Formula; Symmetry; Case; Functional; Result; measured
orthorhombic Ta₃₀Ir₇Cu₃; Pmmm; -; r²SCAN; formation enthalpy -0.3 eV per atom; -
tetragonal MnFeAl(101) surface; P4/mmm; -; r²SCAN; work function 3.7 eV; -
tetragonal Hf₂TiNbGa₂; P-4m2; compare: mixture; BEEF-vdW; "E_f (BEEF-vdW) -0.359 eV per atom; BEEF-vdW ensemble standard deviation of the formation energy 0.076 eV per atom; uncertainty in the energy above the competing-phase mixture 23 meV atom⁻¹; ensemble probability of stability against decomposition into its competing phases 5 %"; -
C4Sb; C2/m; -; r2SCAN+rVV10; formation enthalpy 0.4 eV per atom; -
K7P3; P63/mmc; -; DD-r2SCANH; calculated band-gap energy 1.0 eV; -
monoclinic Al₂RuVO₆; C2; -; r2SCAN+U; formation enthalpy -2.6 eV per atom; -
orthorhombic MnFe₃Al₈; C222; -; r²SCAN; formation enthalpy -0.2 eV per atom; -
rhombohedral HfTa₂C₂; R-3m; spin-unpolarized; r²SCAN; "crystal density 14.14 g/cm3; cohesive energy per atom 8.36 eV per atom; Fermi-level density of states 0.182 per eV per atom"; -
NiSbAs; Cc; -; HSEsol; formation enthalpy -0.2 eV per atom; -
hexagonal ScSiCN(10-10) surface; P6₃mc; -; r²SCAN; valence band maximum below the vacuum level 4.7 eV; -
orthorhombic YMo₄N₅; Pmma; -; r²SCAN; energy relative to competing phases 4 meV atom⁻¹; -
tetragonal Fe₂Ru₃RhSn₂; P-4m2; -; r²SCAN; formation enthalpy -0.2 eV per atom; -
orthorhombic LiSc₂TaO₆; Pmn2₁; -; an optimally tuned hybrid with spin-orbit coupling; calculated band-gap energy 6.4 eV; -
tetragonal perovskite sodium tantalate; -; -; HSE; calculated band-gap energy 3.8 eV; NaTaO3 (perovskite, Pnma): band gap 4.0 eV (powder, diffuse reflectance)
orthorhombic BaLa₃As₃S; Cmcm; -; r²SCAN; formation enthalpy -1.9 eV per atom; -
CrP2N5; P1; -; r2SCAN+rVV10; formation enthalpy -0.5 eV per atom; -